First-principles data

[r2SCAN meta-GGA] orthorhombic Nb2TaW2 (space group Cmcm): g(EF) = 0.87 per eV per atom
[r2SCAN meta-GGA] monoclinic Ag5O4Sb (space group C2/m): volume = 14.2 Å^3/atom
[r2SCAN+U] λ-MnO2: effective mass of electrons = 1.10 mₑ
[r2SCAN+rVV10] cubic Cl6Fr2TlY (space group Fm-3m): effective mass of electrons = 1.00 mₑ
[r2SCAN meta-GGA] monoclinic NiSiZr2 (space group P21/m): Zr 4d partial density of states at the Fermi level per eV per Zr atom = 1.03, Ni 3d partial density of states at the Fermi level per eV per Ni atom = 0.53, Si 3p partial density of states at the Fermi level per eV per Si atom = 0.28
[r2SCAN meta-GGA] orthorhombic CoCrNi (space group Imm2): principal component of the electric field gradient at the chromium site = 0.74 ×10²¹ V/m², Cr-site field-gradient asymmetry parameter = 0.20, magnitude of CQ(Cr) = 2.68 MHz, Cr NQR frequency ν_NQR (highest line) = 1.35 MHz, principal component of the electric field gradient at the cobalt site = -4.71 ×10²¹ V/m², Co-site field-gradient asymmetry parameter = 0.74
[r2SCAN meta-GGA] orthorhombic CaN6Zr4 (space group Cmcm): r2SCAN gap without SOC = 1.02 eV
[r2SCAN+U] triclinic Cu2Mn3O24P6Ti (space group P1): elastic shear modulus = 46.4 GPa, E-modulus = 120 GPa, Poisson ratio = 0.30, theoretical density = 3.53 g/cm3, bulk modulus = 97.1 GPa, A^U = 0.57
[r2SCAN+U] BaY2CuO5 (space group Pnma): maximum sphere-projected spin moment = 0.65 Bohr magnetons, energy difference E_non-AM − EAM between the most stable non-altermagnetic and altermagnetic orders = -2.1 meV per magnetic atom [expt.: ordered moment 0.55 μB (orthorhombic Pnma, for Cu, neutron diffraction)]
[HSE06 hybrid DFT] tetragonal CdCs2SnTe4 (space group I-42m): calculated bandgap = 1.60 eV
[r2SCAN meta-GGA] rhombohedral BaCr2K2O8 (space group R-3m): avg. Bader charge (K) = 0.88 e, avg. Bader charge (Ba) = 1.68 e, avg. Bader charge (Cr) = 2.17 e, avg. Bader charge (O) = -0.97 e
[r2SCAN+rVV10] monoclinic AuGeSn2Te4 (space group P2/m): mean Bader atomic volume of gold = 23.9 Å^3, mean Bader atomic volume of tin = 24.3 Å^3, mean Bader atomic volume of germanium = 20.0 Å^3, mean Bader atomic volume of tellurium = 32.1 Å^3